Computed values

[HSE06@PBE] ordered Hg₀.₅Zn₀.₅S (R3m), (112̄0) facet, film thickness 7.9 Å: calculated minimum direct band gap = 2.379 eV
[r2SCAN meta-GGA] HfZr7C5N3 (Cm): calculated Eg = 0.00 eV
[PET-OMat-S (machine-learned potential)] YLuN₂ (P4/mmm), (110) facet, film thickness 4.7 Å: surface energy per unit area = 1.01 J/m^2
[PW91] CoAl₄ (R3̄m), (101̄1) facet, film thickness 7.3 Å: magnetic moment = 0.09 μB per atom
[DFT (PBEsol)] WSiC₂ (P3m1), (112̄0) facet, film thickness 9.3 Å (remark: doubtful: it includes the strain energy of another functional's geometry): surface energy per unit area = 2.24 J/m^2
[SevenNet-l3i5 (machine-learned potential)] In6P2Sb3As (Pmm2): ΔHf = -0.16 eV per atom
[DFT-LDA] HfVGe (I4/mmm), (001) facet, film thickness 7.2 Å: calculated Eg = 0.00 eV
[DFT (PBEsol)] Co (Fm-3m), (001) surface, 19.0 Å film: D(E) averaged from about 0.2 eV below to about 0.2 eV above EF = 1.148 states/eV per atom, spin polarization near the Fermi level = -74.16 %, largest on-site spin moment = 1.845 μ_B
[DFT (PBE)] Al₂NP (R3̄m), germanium substituting for phosphorus (Ge_P), site fraction 1/7: D(E) averaged from about 0.4 eV below to about 0.4 eV above EF = 0.207 states/eV per atom
[DFT (PBEsol)] TiTaRu₂ (P4/mmm): lowest zone-centre optic mode frequency (negative when imaginary) = 130.6 1/cm
[r2SCAN meta-GGA] MgCd2Te3 (P3m1): calculated Eg = 1.52 eV
[DFT (PBEsol)] Nb2AsP (Imm2), (100) surface, 10.1 Å film: surface energy per unit area = 2.67 J/m^2
[DFT (PBE)] PtF4 (Fdd2): a = 9.481 angstrom, unit-cell edge length b = 9.595 angstrom, c = 6.041 angstrom, crystal density = 6.553 g/cm^3, ⟨dNN⟩ = 1.927 angstrom, smallest interatomic separation = 1.884 angstrom; vs experimental value: a = 9.284, b = 9.59, c = 5.712 Å (293 K, diffraction, on the paper's own axes), density = 7.08 g/cm³
[DFT (PBEsol)] NbWMo (P3m1): volume = 16.1 Å3/atom
[DFT (PBE)] beta-FeB (Pnma): D(E) averaged from about 0.2 eV below to about 0.2 eV above EF = 0.793 states/eV per atom, spin polarization near the Fermi level = -70.89 %, largest on-site spin moment = 1.245 μ_B; vs experimental value: ordered moment = 1.1 μB (for Fe, 4 K, magnetisation)
[DFT (PBE)] hexagonal close-packed rhodium: volume = 14.1 Å3/atom; vs experimental value: Rh (Fm-3m): volume = 13.75 Å³/atom (diffraction)